DFT results

Y5Sb3 (P63/mcm) by WC (remark: doubtful: it includes the strain energy of another functional's geometry) → formation energy per atom -1.04 eV/atom; vs observed: formation enthalpy -888.4 kJ/mol, or -1.151 eV/atom (powder, high-temperature direct synthesis calorimetry)